{"compound": "hexagonal MgSiB4", "space_group": "P6/mmm", "method": "HSE", "calculated energy band gap [eV]": 0.00}
{"compound": "cubic Sr2ScAuO6", "space_group": "Fm-3m", "system": "under an applied pressure of 9 GPa", "method": "SCAN", "calculated energy band gap [eV]": 2.32}
{"compound": "trigonal Hf4NbS8Te2", "space_group": "P3m1", "system": "ε_[11-20] = +2%, uniaxial", "method": "r2SCAN+rVV10", "calculated energy band gap [eV]": 0.00}
{"compound": "spinel CuRh2S4", "method": "GGA-PBEsol", "calculated energy band gap [eV]": 0.00, "measured": "band gap 0 eV (a metal, no gap)"}
{"compound": "rhombohedral Cu2NiMoO6", "space_group": "R3", "method": "LDA+U", "calculated energy band gap [eV]": 0.00}
{"compound": "rhombohedral Pb3MgSnSe5", "space_group": "R-3m", "system": "R-3m site ordering, fraction of unlike pairs = 33%", "method": "HSE", "calculated energy band gap [eV]": 0.46}
{"compound": "rhombohedral NaLiGeTeO6", "space_group": "R3", "system": "(0001) biaxial strain, ε = +2%", "method": "evGW0@r2SCAN", "calculated energy band gap [eV]": 6.08}
{"compound": "rhombohedral AcCd2BiO6", "space_group": "R3", "system": "under biaxial strain of -3.6% in the (0001) plane, other dimensions fixed", "method": "HSE", "calculated energy band gap [eV]": 2.51}
{"compound": "monoclinic TlNbOBr4", "space_group": "C2", "system": "(010) biaxial strain, ε = +1.6%", "method": "HSE", "calculated energy band gap [eV]": 1.88}
{"compound": "CsBiSSe", "space_group": "R3m", "method": "WC", "calculated energy band gap [eV]": 1.06}
{"compound": "LuBiC3N6", "space_group": "R3", "method": "r2SCANh", "calculated energy band gap [eV]": 3.85}
{"compound": "cubic Ba2FePtO6", "space_group": "Fm-3m", "method": "r²SCAN", "calculated energy band gap [eV]": 0.00}
{"compound": "hexagonal HfPdSb", "space_group": "P-62m", "system": "(0001) biaxial strain, ε = +1%", "method": "HSEsol", "calculated energy band gap [eV]": 0.00}
{"compound": "orthorhombic NbCuAl", "space_group": "Imma", "method": "HSE12s", "calculated energy band gap [eV]": 0.00}
{"compound": "tetragonal Ti2IrPtCu2Al2", "space_group": "P-4m2", "method": "M06-SX", "calculated energy band gap [eV]": 0.00}
{"compound": "rhombohedral K2CdSnI6", "space_group": "R3", "method": "GLLB-SC", "calculated energy band gap [eV]": 1.99}
{"compound": "monoclinic La2TaNbO8", "space_group": "P2", "system": "under +2.25% shear between [100] and [010]", "method": "mBJ", "calculated energy band gap [eV]": 4.31}
{"compound": "rhombohedral Sr3Sb2O8", "space_group": "R-3m", "method": "GLLB-SC", "calculated energy band gap [eV]": 5.58}
{"compound": "monoclinic InSb3S2Te4", "space_group": "Pm", "system": "(001) biaxial strain, ε = -1%", "method": "r2SCAN50", "remark": "doubtful: the step to a band edge, which was taken from another method's bands, may not hold here", "calculated energy band gap [eV]": 1.94}
{"compound": "monoclinic Au3Cu4In2", "space_group": "C2/m", "method": "HSE", "calculated energy band gap [eV]": 0.00}
{"compound": "V5CoSi2", "space_group": "P-4m2", "method": "r²SCAN", "calculated energy band gap [eV]": 0.00}
{"compound": "wolframite-type nickel tungsten oxide", "system": "uniaxial ε_[010] = +4.5%, ε⊥ = 0", "method": "HSE", "remark": "doubtful: two programs disagree under PBEsol", "calculated energy band gap [eV]": 3.67, "measured": "unstrained NiWO4 (monoclinic wolframite, P2/c): band gap 3.0 eV (powder, 300 K, optical absorption)"}
{"compound": "Mo2As3", "space_group": "C2/m", "system": "+0.8% biaxial strain in the (001) plane", "method": "HSE", "calculated energy band gap [eV]": 0.00}
{"compound": "InTaO4", "space_group": "C2", "method": "HSE", "calculated energy band gap [eV]": 4.92}
{"compound": "rhombohedral Be3CdHg3S7", "space_group": "R3m", "method": "HLE17", "calculated energy band gap [eV]": 1.02}
{"compound": "MnNiF6", "space_group": "R-3", "method": "HSE", "calculated energy band gap [eV]": 3.77}
{"compound": "triclinic SiGe3N4O2", "space_group": "P1", "system": "(001) biaxial strain, ε = +3%", "method": "HSE", "calculated energy band gap [eV]": 4.58}
{"compound": "NbMoWPt2Si6", "space_group": "P1", "system": "P1 order with 100% unlike pairs", "method": "HSE", "calculated energy band gap [eV]": 0.00}
{"compound": "monoclinic lithium ruthenate", "space_group": "C2/c", "system": "C2 site ordering, fraction of unlike pairs = 56%", "method": "r²SCAN", "calculated energy band gap [eV]": 0.00, "measured": "Li2RuO3 (monoclinic dimerized honeycomb (valence bond crystal), P21/m): band gap 0.11 eV (single crystal, 300 K, infrared reflectance with Tauc-Lorentz fit)"}
{"compound": "orthorhombic CaAu5Si2", "space_group": "Immm", "system": "ε_[010] = +0.5%, uniaxial", "method": "HSE12s+SOC", "calculated energy band gap [eV]": 0.00}
{"compound": "orthorhombic La4GeP2Se", "space_group": "Imma", "method": "HSE", "calculated energy band gap [eV]": 0.00}
{"compound": "orthorhombic Ge4SiC3", "space_group": "Pmm2", "method": "GW (G₀W₀@HSE06)", "calculated energy band gap [eV]": 0.73}